First-principles data

* orthorhombic TiNbAl4 intermetallic [Amm2, orthorhombic], (010) face, 3.9 Å thick film: PBEsol work function Φ 4.2 eV
* hexagonal ordered Ge0.75Si0.25(10-10) [P63mc, hexagonal], 13.9 Å film with H-terminated surfaces: r2SCAN+rVV10 ionization energy 4.5 eV
* 1T-HfS2 [P-3m1], sheet, 2 layers: LDA ionization energy 6.5 eV
* trigonal ordered In0.5Al0.5P(11-20) [P3m1, trigonal], 6.0 Å thick film: HSE06@PBE calculated band gap E_g 1.8 eV; vs experimental value: In0.5Al0.5P (zincblende random alloy, F-43m): smallest direct gap = 2.6 eV (film, low-temperature optical absorption)
* low quartz (SiO2): PBE0 calculated max. energy gap near E_F 8.424 eV, calculated HOMO-LUMO gap 8.424 eV; vs experimental value: band gap = 9.0 eV (quartz, approximate)
* InSbSe3 [R3m], sheet, 2 layers: PBEsol+D3(BJ) (remark: doubtful) ionization energy 5.7 eV
* trigonal WMoS2Se2 [P3m1, trigonal]: HSEsol calculated max. energy gap near E_F 1.009 eV, calculated HOMO-LUMO gap 1.009 eV; vs experimental value: WMoS2Se2 (alloy, P63/mmc): optical gap = 1.74 eV (nanostructure, UV-Vis absorbance)
* Si7C [P-43m]: GFN1-xTB (tight binding) V/N 19 Å³/atom
* monoclinic ordered Ge0.5Si0.5O2(001) [P21/c, monoclinic], 4.7 Å thick film: LAK ionization energy 8.8 eV
* rhombohedral ordered InP0.6As0.4(11-20) [R3m, rhombohedral], 4.2 Å thick film: PBEsol mean nearest-neighbor separation 2.510 angstrom, slab thickness d between the centres of the outermost atoms 2.824 angstrom, shortest interatomic distance d_min 2.482 angstrom
* zircon-type LaVO4(110), 5.3 Å thick film: r2SCAN ionization energy 7.4 eV
* SnSSe, sheet: PBE (remark: doubtful) ionization energy 6.0 eV
* rhombohedral scandium indium oxide ScInO3(0001) [R-3, rhombohedral], 14.2 Å thick film: RPBE ionization energy 5.9 eV
* CdI2-type FeBr2 [P-3m1, trigonal], sheet, 3 ML: LDA cleavage energy E_cl 0.2 J m⁻²
* rhombohedral ordered Mg0.5Zn0.5O(11-20) [R3m, rhombohedral], 6.5 Å thick film: r2SCAN+rVV10 specific surface energy 1.5 J m⁻²
* hexagonal AlV intermetallic [P-6m2, hexagonal], (11-20) face, 8.2 Å thick film: PBE calculated band gap E_g 0.0 eV
* In3Al2As5 [R3m], Hg substituting for In (site 2 of 3), 1 in 12: MACE-MPA-0+D3(BJ) (machine-learned potential) substitution energy E_sub 0.8 eV
* rhombohedral Sr2F3Cl [R3m, rhombohedral]: PBE+D3(BJ) calculated lowest direct band-gap energy E_dir 5.846 eV
* trigonal CoAl2 intermetallic [P-3m1, trigonal]: r2SCAN DOS near E_F (about ±0.2 eV) 0.449 states/eV per atom, Fermi-surface average of v_F 5.414 10⁵ m/s, spin polarization near the Fermi level -22.81 %, highest spin magnetic moment among all atomic sites 0.993 Bohr magnetons
* rhombohedral indium bismuth gallium oxide InBi2GaO6 [R3, rhombohedral]: rSCAN (remark: doubtful: it includes the strain energy of another functional's geometry) mixing energy relative to In3GaO6 and Bi3GaO6 in the R3 structure -51.07 meV/atom
* MoTeSe, sheet: revPBE work function Φ 4.5 eV
* trigonal silver gallium oxide AgGaO2 [P3m1, trigonal]: PBE elastic constant C33 181.9 GPa, elastic constant C44 12.61 GPa, Poisson's ratio (Hill) 0.393, longitudinal acoustic velocity (polycrystalline average) 4.292 km/s, polycrystalline transverse sound velocity 1.802 km/s, Debye temperature (elastic) 252.0 K
* MoSSe [P63mc], sheet, 2 layers: PBE+D3(BJ) m_h* (harmonic average over directions) 1.149 m_0
* vacancy-ordered double perovskite Rb2PdCl6 [Fm-3m], (111) surface, 22.7 Å film: vdW-DF ionization energy 6.5 eV
* rhombohedral ordered Ga0.5Al0.5P [R3m, rhombohedral], neutral gallium vacancy defect, supercell of 28 atoms: PBE (remark: doubtful: the moment doesn't fit the electron count, so bands are partly filled on this k-mesh) M_tot per cell 1.672 Bohr magnetons, highest spin magnetic moment among all atomic sites 0.210 Bohr magnetons
* NbWS2Se2 [P3m1]: r2SCAN+D3(BJ) DOS near E_F (about ±0.4 eV) 0.368 states/eV per atom
* monoclinic MgSiO3(100) [C2/m, monoclinic], 10.3 Å thick film: PBEsol specific surface energy 1.1 J m⁻²
* trigonal HfMoCN [P3, trigonal], neutral molybdenum on the hafnium site (3-fold site), pure-element reservoirs, 36-atom supercell: MACE-MPA-0 (machine-learned potential) defect formation enthalpy ΔH_f 2.2 eV
* CdHg2Zn3Se6 [Cm], (010) surface, 12.7 Å film: PBEsol+D3 electron affinity (EA) 4.7 eV
* rhombohedral indium gallium aluminum antimonide In2GaAl2Sb5(11-20) [R3m, rhombohedral], 9.0 Å thick film: PBE ionization energy 4.7 eV
* In2PAs [Pmn21], (100) surface, 4.3 Å film: PBEsol (remark: doubtful: it includes the strain energy of another functional's geometry) specific surface energy 0.5 J m⁻²
* orthorhombic tantalum carbide Ta2C(001) [Pbcn, orthorhombic], 5.4 Å thick film: PBEsol specific surface energy 3.8 J m⁻²